Computed values

HfNb₃O₆ in R3̄ was studied in GGA-PBEsol, where its volume equals 14 Å³/atom.
Ag₄CaMg₂ in I4/mmm was studied in GGA-PBEsol, where its volume equals 20 Å³/atom.
Within HSE03, CoAuSn4 in P4/mmm is found to have a volume of 22 Å³/atom.
Within GGA-PBEsol, AlB₄N₅ in R3m (-1% (0001) biaxial strain) is found to have a volume of 7 Å³/atom.
Within GGA-PBEsol, K3P in P63/mmc (+3.6% biaxial strain in the (0001) plane) is found to have a volume of 36 Å³/atom.
Within HSE, magnesium carbodiimide (MgCN₂) in R3̄m is found to have a volume of 7 Å³/atom.
Within r²SCAN, GeNb₂O₈Sr in C2/m (-2% (001) biaxial strain) is found to have a volume of 15 Å³/atom.
cobalt monosilicide (CoSi) in Pnma (+0.5% strain applied along the [010] axis) was studied in DFT-LDA, where its volume equals 11 Å³/atom.
In3Al2As3Bi2 in R3m was studied in PET-OMat-S+D3(BJ) (machine-learned potential), where its volume equals 30 Å³/atom.
Ca₂Co₃Cu₃La₃Li in C2 was studied in vdW-DF3-opt2, where its volume equals 21 Å³/atom.
Within PET-OMAD-S (machine-learned potential), Sr3As2P in P-62m is found to have a volume of 29 Å³/atom.
Within SG4, GaSiTa₆ in Pm3̄ is found to have a volume of 17 Å³/atom.
TaZr3C2N2 in P-6m2 was studied in MS1, where its volume equals 12 Å³/atom.
Within r²SCAN, HfIr in Cmmm is found to have a volume of 17 Å³/atom.
AgHf₂Pd₃ in P4mm (-0.5% strain applied along the [001] axis) was studied in r²SCAN, where its volume equals 17 Å³/atom.
Within DFT-LDA, CoGe₂Hf₂Zn in P3m1 is found to have a volume of 15 Å³/atom.
Within HSE, MgRhScSn in F4̄3m is found to have a volume of 18 Å³/atom.
Within GGA-PBEsol, CuNiSn₄ in P4/mmm is found to have a volume of 21 Å³/atom.
Within r2SCANh+SOC, silver tetrathioarsenate (Ag₃AsS₄) in Pmn2₁ is found to have a volume of 23 Å³/atom. Experiment gives it a volume of 22.33 Å³/atom (diffraction).
Within DFT-LDA, AlPd2Cu in Fm-3m is found to have a volume of 13 Å³/atom.
NbNi₂Zn₃ in P4/mmm was studied in PET-OMat-S (machine-learned potential), where its volume equals 13 Å³/atom.
Within PET-OMat-S+D3(BJ) (machine-learned potential), In₂N₄ScY in I4/mmm (under an applied pressure of 4 GPa) is found to have a volume of 13 Å³/atom.
Within HSE, Sc2TiN in Immm is found to have a volume of 17 Å³/atom.
Within r2SCAN+SOC, Al₂Ru₃Ta in Cmmm is found to have a volume of 14 Å³/atom.
Within DFT-LDA, ordered In₀.₅Ga₀.₅Te in I4/mcm is found to have a volume of 28 Å³/atom.
Within PET-OMAD-S (machine-learned potential), CsMg4As3 in P4/mmm is found to have a volume of 26 Å³/atom.
SiGe in R-3m was studied in GGA-PBEsol, where its volume equals 21 Å³/atom.
Within PET-OMAD-S (machine-learned potential), CaLiSn in I4/mmm is found to have a volume of 25 Å³/atom.
AgF₆GaSn in P312 (under an applied pressure of 10 GPa) was studied in PET-OMat-S (machine-learned potential), where its volume equals 14 Å³/atom.
barium silicide (BaSi₂) in P6/mmm (-2% (112̄0) biaxial strain) was studied in GGA-PBEsol, where its volume equals 24 Å³/atom. Experiment gives unstrained BaSi2 (P6/mmm) a volume of 26.87 Å³/atom (diffraction).
antiperovskite InNTi₃ was studied in LAK, where its volume equals 15 Å³/atom.
W2PtPd3 in Pmm2 was studied in GGA-PBEsol, where its volume equals 15 Å³/atom.